* wurtzite magnesium sulfide, started as wurtzite: HSE06 hybrid DFT volume 23 Å³ per atom [lab value: MgS (Fm-3m): volume 17.61 Å³/atom (diffraction)]
* As4SO7 [P-1]: rev-vdW-DF2 (remark: doubtful) hole mass (harmonic mean over directions) 1.612 m_e
* bcc iron [Im3̄m], +1% biaxial strain in the (110) plane: DFT (PBEsol) density of states within about 0.2 eV of the Fermi level 0.955 states/eV per atom, mean Fermi velocity 4.110 10⁵ m/s, spin polarisation near the Fermi level 44.60 %, largest spin moment on one atom 2.097 μB, magnetocrystalline anisotropy (positive for an easy axis) -0.007 meV/atom, magnetocrystalline anisotropy per volume (positive for an easy axis) -0.109 MJ/m³ [lab value: unstrained Fe (Im-3m): ordered moment 2.2 μB (for Fe, neutron scattering); unstrained Fe (bcc, Im-3m): magnetic anisotropy constant 0.048 MJ/m³ (300 K)]
* trigonal MoWNbSe₆ [P3m1]: DFT-LDA volume 20 Å³ per atom